Calculated properties

With rev-vdW-DF2, we obtain for tetragonal TiBe₁₂ in No. 139 an elastic constant C33 of 302 GPa, an elastic constant C44 of 126 GPa and an elastic constant C66 of 116 GPa.
Calculations on Mo5Ge3 in P63/mcm with r²SCAN+D4 yield a volume of 15 Å³/atom.
Measurements on Pb4Ga4GeS12 (P-421c) find a volume of 23.43 Å³/atom (293 K, diffraction). With MS2, we obtain for Pb4Ga4GeS12 in P-421c a volume of 24 Å³/atom.
In the lab, Er (P63/mmc) shows a shear modulus of 28.3 GPa (hexagonal), a Young's modulus of 73.3 GPa (low reliability), a Poisson's ratio of 0.238 (derived from other measured elastic data), a C11 of 84.1 GPa (single crystal), a C12 of 29.26 GPa (hcp, 300 K, adiabatic) and a C13 of 22.7 GPa (hcp, single crystal, 298 K, adiabatic). Calculations on hcp Er with RPBE yield an isotropic shear modulus of 28.3 GPa, an isotropic Young's modulus of 69.1 GPa, an isotropic Poisson's ratio of 0.221, an elastic constant C11 of 80.0 GPa, an elastic constant C12 of 25.0 GPa and an elastic constant C13 of 19.6 GPa.